Computed values

Within r2SCAN+rVV10, Ga₂S₄Ti (No. 164) is found to have a G-modulus of 23 GPa and a Young's modulus (Y) of 58 GPa.
Within r2SCAN+U, ZnNiO2 (C2/m) is found to have a G-modulus of 86 GPa and a Young's modulus (Y) of 227 GPa.
Mn₃TiVZr (No. 160) was studied in DFT (r2SCAN), where its G-modulus equals 69 GPa and its Young's modulus (Y) equals 158 GPa.
Within DFT (r2SCAN), Fe3Co2Rh3 (Cmmm) is found to have a G-modulus of 65 GPa and a Young's modulus (Y) of 177 GPa.
Within DFT (r2SCAN), Sr2Ti2RuN5 (Immm) is found to have a G-modulus of 74 GPa and a Young's modulus (Y) of 192 GPa.
Al₅CoFe₂ (No. 123) was studied in DFT (r2SCAN), where its G-modulus equals 114 GPa and its Young's modulus (Y) equals 278 GPa.
zinc blende MnTe was studied in DFT (r2SCAN), where its G-modulus equals 12 GPa and its Young's modulus (Y) equals 34 GPa. Measurements on MnTe (F-43m) find a Young's modulus of 34 GPa (film, nanoindentation on the).
Within DFT-PBEsol, Sc2Nb3VN6 (P63/mcm) is found to have a G-modulus of 189 GPa and a Young's modulus (Y) of 465 GPa.
As₈CdGa₆Ge (No. 44) was studied in DFT (r2SCAN), where its G-modulus equals 40 GPa and its Young's modulus (Y) equals 100 GPa.
Within DFT (r2SCAN), AlC₂Cr₄Li (No. 51) is found to have a G-modulus of 93 GPa and a Young's modulus (Y) of 218 GPa.
Li₁₄MgN₆Ni₃ (No. 157) was studied in DFT (r2SCAN), where its G-modulus equals 36 GPa and its Young's modulus (Y) equals 90 GPa.
Within r2SCAN+U+rVV10, AlCl₄O₂W (No. 12) is found to have a G-modulus of 33 GPa and a Young's modulus (Y) of 80 GPa.